crystal; space group; case; functional; remark; result; experiment
AlGeTe₂; R3̄m, rhombohedral; on the lattice of InGeTe2; SCAN; -; "electronic density of states near the Fermi level (within about 0.2 eV) 0.387 states/eV per atom; Fermi velocity averaged over the Fermi surface 7.567 10⁵ m/s"; -
BaAs₂InS₄; I222, orthorhombic; -; r2SCAN meta-GGA; -; electronic density of states near the Fermi level (within about 0.2 eV) 0.206 states/eV per atom; -
BaAl₃Si; I4mm, tetragonal; on the lattice of BaGa3Si; MS0; -; electronic density of states near the Fermi level (within about 0.2 eV) 0.239 states/eV per atom; -
SrIrZn₂; R3m, rhombohedral; -1.5% biaxial strain in the (0001) plane; HSE12s; -; "electronic density of states near the Fermi level (within about 0.2 eV) 0.323 states/eV per atom; Fermi velocity averaged over the Fermi surface 5.387 10⁵ m/s; ΔE vs. the undeformed cell 6.891 meV/atom; average in-plane normal stress (+ tensile, − compressive) -3.278 GPa"; -
platinum (Pt); Fm3̄m, cubic; +1% uniaxial strain along [001]; OFR2; -; "electronic density of states near the Fermi level (within about 0.2 eV) 1.791 states/eV per atom; Fermi velocity averaged over the Fermi surface 4.279 10⁵ m/s; ħω_p (directional average) 8.807 eV; unscreened plasma energy in the basal plane 8.800 eV; ħω_p,c 8.821 eV; orientation-averaged ρλ product 3.504 10⁻¹⁶ Ω m²"; unstrained Pt (Fm-3m): plasma energy = 5.15 eV (Drude fit by eye to infrared optical constants), plasma energy = 6.6 eV (300 K, infrared Drude fit), plasma energy = 5.1 eV
LaAgTe; P4/nmm, tetragonal; +1.5% uniaxial strain along [100]; HISS; -; "electronic density of states near the Fermi level (within about 0.2 eV) 0.213 states/eV per atom; ΔE vs. the undeformed cell 0.921 meV/atom; applied uniaxial stress (σ > 0 for tension) 0.653 GPa"; -
HfPtCu2; P4/mmm; -; HSE06 hybrid DFT; -; "electronic density of states near the Fermi level (within about 0.2 eV) 0.738 states/eV per atom; Fermi velocity averaged over the Fermi surface 3.951 10⁵ m/s; VRH shear modulus G 28.38 GPa; isotropic Young's modulus in the Voigt–Reuss–Hill (VRH) scheme 80.11 GPa; second-order elastic constant C11 206.0 GPa; second-order elastic constant C12 173.2 GPa"; -
HfZrNbTe₆; P3m1, trigonal; -0.8% biaxial strain in the (0001) plane; HSE03; -; electronic density of states near the Fermi level (within about 0.2 eV) 0.386 states/eV per atom; -
Sc6TaVO2; Fm-3m; -; HSE06 hybrid DFT; -; "electronic density of states near the Fermi level (within about 0.2 eV) 0.626 states/eV per atom; spin polarization around the Fermi energy -29.74 %; largest on-site spin moment 3.175 μ_B"; -
V₃As; Pm3̄n, cubic; on the lattice of V3P; r2SCAN meta-GGA; doubtful: the average over energy may be far from the value at the Fermi level itself, and can even change the other way; electronic density of states near the Fermi level (within about 0.2 eV) 0.491 states/eV per atom; -
LaCuNiP₂; I4̄m2, tetragonal; -; WC; -; electronic density of states near the Fermi level (within about 0.2 eV) 0.472 states/eV per atom; -
PtPdSe₄; C2/m, monoclinic; +1.5% biaxial strain in the (100) plane, other dimensions held; r²SCAN+D3(BJ); -; "electronic density of states near the Fermi level (within about 0.2 eV) 0.307 states/eV per atom; ΔE vs. the undeformed cell 6.259 meV/atom; average in-plane normal stress (+ tensile, − compressive) 3.218 GPa"; -
AuSn2Sb; R-3m; -; DFT (PBEsol); -; "electronic density of states near the Fermi level (within about 0.2 eV) 0.441 states/eV per atom; Fermi velocity averaged over the Fermi surface 9.626 10⁵ m/s; VRH shear modulus G 22.17 GPa; isotropic Young's modulus in the Voigt–Reuss–Hill (VRH) scheme 60.22 GPa; second-order elastic constant C11 100.0 GPa; second-order elastic constant C12 49.31 GPa"; -
TiPt₂S₃Se₃; P3m1, trigonal; -4.5% biaxial strain in the (0001) plane, other dimensions held; rVV10; -; "electronic density of states near the Fermi level (within about 0.2 eV) 0.172 states/eV per atom; ΔE vs. the undeformed cell 52.70 meV/atom; average in-plane normal stress (+ tensile, − compressive) -9.553 GPa"; -
YMo5; P4/mmm; on the lattice of ScMo5; vdW-DF-cx; -; electronic density of states near the Fermi level (within about 0.2 eV) 0.744 states/eV per atom; -
HfAuCd₂; F4̄3m, cubic; -; r2SCAN meta-GGA; -; "electronic density of states near the Fermi level (within about 0.2 eV) 0.367 states/eV per atom; Fermi velocity averaged over the Fermi surface 6.697 10⁵ m/s"; -
TiCoNiAl; Pmmm, orthorhombic; -; LAK; -; "electronic density of states near the Fermi level (within about 0.2 eV) 0.769 states/eV per atom; Fermi velocity averaged over the Fermi surface 3.197 10⁵ m/s"; -
V5RhAl2; P-4m2; -; SOGGA; -; electronic density of states near the Fermi level (within about 0.2 eV) 0.763 states/eV per atom; -
Au₂ZrAl; P4/mmm, tetragonal; -; optB88-vdW; doubtful; "electronic density of states near the Fermi level (within about 0.2 eV) 0.643 states/eV per atom; Fermi velocity averaged over the Fermi surface 5.611 10⁵ m/s"; -
LiO₈; Cm, monoclinic; -; r2SCAN meta-GGA; -; electronic density of states near the Fermi level (within about 0.2 eV) 0.276 states/eV per atom; -
Ti₂CuAl; Amm2, orthorhombic; on the lattice of Sc2CuAl; DFT (PBEsol); -; "electronic density of states near the Fermi level (within about 0.2 eV) 1.421 states/eV per atom; Fermi velocity averaged over the Fermi surface 1.865 10⁵ m/s; ħω_p (directional average) 2.971 eV; orientation-averaged ρλ product 12.44 10⁻¹⁶ Ω m²"; -
GdAuSTe; R-3m; -; MS-B86bl; -; "electronic density of states near the Fermi level (within about 0.2 eV) 0.162 states/eV per atom; spin polarization around the Fermi energy -86.75 %; largest on-site spin moment 6.832 μ_B"; -
CaAg3Ga2; Cmmm; +2% biaxial strain in the (001) plane, other dimensions held; r2SCAN meta-GGA; -; "electronic density of states near the Fermi level (within about 0.2 eV) 0.339 states/eV per atom; average in-plane normal stress (+ tensile, − compressive) 2.929 GPa"; -
L12 TiCo3; Pm-3m; +1.5% biaxial strain in the (001) plane, other dimensions held; AM05+SOC; -; "electronic density of states near the Fermi level (within about 0.2 eV) 1.202 states/eV per atom; largest on-site spin moment 1.119 μ_B; largest absolute orbital contribution to an atom's magnetic moment 0.062 μ_B"; -